Calculated properties

formula & space group & case & expt. & theory & remark & V/N [A^3/atom] \\
\hline
Mg2ZnO3 & C2/m & (010)-plane biaxial strain: -1% & - & DFT (PBEsol) & - & 9.4 \\
Ga5AlP2As4 & R3 & - & - & MACE-MPA-0 (machine-learned potential) & - & 22.7 \\
Tb2MnVO6 & P21/c & - & - & PBE+U & - & 12.0 \\
Cu3Au-type HfRh3 & - & - & volume = 14.96 Å³/atom (diffraction) & RPBE & - & 15.7 \\
CsGaS2-mC16 & C2/c & uniaxial [010] strain of +0.5% & unstrained CsGaS2 (C2/c): volume = 30.83 Å³/atom (diffraction) & PET-OMat-S (machine-learned potential) & - & 33.2 \\
In3GaPSb3 & Pmm2 & +1.5% biaxial strain in the (001) plane & - & PBEsol+D3 & - & 31.0 \\
Hf3Ti2NbN6 & Amm2 & +1.5% uniaxial strain along [100] & - & PET-MAD-S 1.6 (machine-learned potential) & - & 11.0 \\
AlB3N2P2 & R3m & under 9 GPa pressure & - & PET-OMat-S (machine-learned potential) & - & 9.6 \\
MgZrBi2 & R-3m & uniaxial [0001] strain of -1% & - & DFT (PBEsol) & - & 26.8 \\
ordered Ga0.6In0.4P & R3m & - & - & DFT-LDA & - & 21.8 \\
AuInSeTe & P3m1 & - & - & PBE+D3 & - & 30.9 \\
WMo2VS8 & P3m1 & (0001)-plane biaxial strain: +1.5% & - & PBE+D3(BJ) & - & 17.5 \\
ordered Ba0.5Sr0.5F2 & P4/mmm & - & - & PET-MAD-S 1.6 (machine-learned potential) & - & 17.9 \\
B3As2Sb & Imm2 & - & - & WC & - & 14.9 \\
T′-La2PdO4 & - & under 4 GPa pressure & La2PdO4 (I4/mmm) at ambient pressure: volume = 14.82 Å³/atom (diffraction) & DFT (PBE) & - & 14.6 \\
2H-SnS2 & P-3m1 & - & - & BLYP+D3(BJ) & doubtful: it relaxed to a cell whose proportions differ from the given one's by over 8% & 22.5 \\
Ta2MoC3 & C2/m & - & - & r2SCAN meta-GGA & - & 10.9 \\
ordered Ga0.8Al0.2As & Cm & uniaxial [010] strain of +1% & - & PET-MAD-S 1.6+D3(BJ) (machine-learned potential) & - & 22.6 \\
Ti4VCN4 & R3m & uniaxial [0001] strain of +0.5% & - & DFT (PBE) & - & 9.5 \\
Co2Cu3 & R-3m & (0001)-plane biaxial strain: -3% & - & MACE-MPA-0 (machine-learned potential) & - & 11.0 \\
InGaAl4P6 & C222 & - & - & SevenNet-l3i5 (machine-learned potential) & - & 21.7 \\
LaYFe2O6 & Pmc21 & - & - & PBE+U & - & 12.0 \\
CaGeSi & R3m & - & - & DFT (PBE) & - & 23.4 \\
InAlGe & P63/mmc & - & - & PET-OMat-S (machine-learned potential) & - & 23.7 \\